LaYTa2O8 in P2, P substituting for O (site 2 of 4), 1 in 16; DFT (PBE); lattice parameter along the a axis: 5.327 angstrom; b: 5.802 angstrom; c: 5.427 angstrom; mean distance between the dopant and the closest atom: 2.435 angstrom; relative change in mean atomic volume: 3.855 %
cubic perovskite lanthanum ferrite; PET-OMat-S (machine-learned potential); volume per atom: 12.4 Å³ per atom [observed: LaFeO3 (Pnma): volume = 12.11 Å³/atom (diffraction)]
ordered CdTe0.5Se0.5 in P-4m2; DFT-LDA; calculated Eg: 0.35 eV
CdSnCl4 in C2/m, sheet, 1 layer; rev-vdW-DF2; mean nearest-neighbor separation: 2.698 angstrom; out-of-plane distance between the outermost atoms: 3.058 angstrom; lattice parameter along the a axis: 3.982 angstrom; b: 7.061 angstrom
ordered CoGe0.5Si0.5 in P2_1, (001) face, 13.7 Å film; DFT (PBEsol); work function Φ: 4.58 eV
GaAlN2 in P3m1, (11-20) surface, 6.3 Å film; DFT-LDA; electron affinity χ: 3.93 eV
ordered InSe0.75S0.25 in P3m1, As atom occupying a Se lattice site (As_Se) (site 1 of 3), 1 in 12; PBE+D3(BJ); ΔE_sub: 1.58 eV
tetradymite Bi2Te2S, 2D sheet, 2 layers; r2SCAN+rVV10; E_vac − E_VBM: 5.44 eV
IrPtGeSi in Pmn2_1; MACE-MPA-0 (machine-learned potential); minimum optical phonon frequency ω_min at the Γ point (imaginary modes negative): 55.62 cm^-1
NbPS in Immm, (001) face, 6.0 Å film; r2SCAN+rVV10 (remark: doubtful: it includes the strain energy of another functional's geometry); surface formation energy: 1.69 J m-2
2H-silver indium oxide, Sn atom occupying an In lattice site (Sn_In), 1 in 8; DFT (PBE); lattice parameter along the a axis: 3.340 angstrom; c: 12.81 angstrom; ⟨d⟩ from the doped site to its 6 NNs: 2.144 angstrom; relative change in mean atomic volume: 0.672 %
ordered Si0.5Ge1.5As2O in P1; DFT (PBE); calculated Eg: 0.55 eV
ordered In0.125Ga0.875As in P1, neutral missing Ga atom (v_Ga) (site 3 of 7), 32-atom cell, from the pure elements; PBEsol+D3 (remark: doubtful: it includes the strain energy of another functional's geometry); defect formation energy: 2.99 eV
zinc selenide (ZnSe) in I-4m2, neutral Zn self-interstitial (Zn_i), under +1.2% of biaxial strain in the (001) plane, 32-atom cell; DFT (PBEsol); calculated widest gap in the density of states around EF: 0.521 eV; calculated highest occupied to lowest unoccupied eigenvalue gap: 0.054 eV [observed: undoped ZnSe (cubic, F-43m): band gap = 2.67 eV (300 K)]
ordered BaZr0.5Ti0.5O3 in P4/mmm; DFT (PBEsol); calculated Eg: 2.18 eV [observed: BaZr0.5Ti0.5O3 (alloy, Pm-3m): band gap = 3.3 eV (diffuse reflectance)]
Ba2Cl3F in Pmc2_1; RPBE+D3 (remark: doubtful: it includes the strain energy of another functional's geometry); formation energy from the elements: -2.93 eV atom⁻¹
cubic lanthanum aluminate in Pm-3m; SevenNet-l3i5 (machine-learned potential); volume per atom: 11.1 Å³ per atom [observed: volume = 11.11 Å³/atom (diffraction)]
CoAuGeSi in Pmn2_1, (100) face, 5.4 Å film; RPBE (remark: doubtful: it includes the strain energy of another functional's geometry); surface formation energy: 1.12 J m-2
rock-salt TiN in Fm-3m, Zr substituting for Ti, 1 in 16; DFT-LDA (remark: doubtful); ΔE_sub: 0.56 eV
BiIn3O6 in R3, Ce atom occupying an In lattice site (Ce_In) (site 1 of 3), 1 in 9; DFT (PBEsol) (remark: doubtful: the moment doesn't fit the electron count, so bands are partly filled on this k-mesh); net spin magnetic moment per cell: 0.528 μB; largest local magnetic moment (spin contribution): 0.551 μB
ordered Hg0.5Zn0.5Se0.5Te0.5 in P3m1, (11-20) face, 6.4 Å film; r2SCAN meta-GGA; electron affinity χ: 3.80 eV
nickeline (NiAs) in P63/mmc, (10-10) surface, 6.3 Å film; DFT-LDA; average DOS within approximately ±0.2 eV of the Fermi level: 0.886 states/eV per atom
NbWGe2Si2 in Cm, (010) face, 9.8 Å film; r2SCAN+rVV10 (remark: doubtful: it includes the strain energy of another functional's geometry); surface formation energy: 2.60 J m-2
Ta2AsP in P-6m2, (11-20) surface, 10.0 Å film; revPBE; work function Φ: 3.89 eV
3C-SiC in F-43m; GW (G₀W₀@PBE); calculated Eg: 2.08 eV [observed: band gap = 2.3 eV (3C, indirect)]
TiBiRu2O6 in R3; DFT (PBEsol); volume per atom: 11.5 Å³ per atom
Zn3Al2SnO8 in Cm, Pb atom occupying an Al lattice site (Pb_Al) (site 2 of 2), 1 in 4; r2SCAN meta-GGA; ΔE_sub: 7.46 eV
W2MoSi6 in C2/m, (100) surface, 11.8 Å film; DFT (PBE); work function Φ: 4.49 eV
orthorhombic NiGe in Pnma, (001) surface, 8.5 Å film; WC; surface formation energy: 1.76 J m-2
HfZr3NbN5 in Imm2; DFT-LDA; average DOS within approximately ±0.4 eV of the Fermi level: 0.368 states/eV per atom
BaSr2Cl6 in P-6; DFT (PBEsol); G_Hill: 17.83 GPa; Young's modulus (Voigt–Reuss–Hill average): 46.81 GPa; highest Gamma-point phonon wavenumber of the calculated cell: 232.7 cm^-1; mixing enthalpy with respect to P-62m BaCl2 and P-62m SrCl2: -1.102 meV per atom; νH: 0.312; longitudinal wave speed cL in a polycrystal: 4.157 km s⁻¹
ordered Al0.75In0.25P0.25As0.75 in Amm2; GFN1-xTB (tight binding); mixing enthalpy with respect to Amm2 In4PAs3 and Amm2 Al4PAs3: -174.0 meV per atom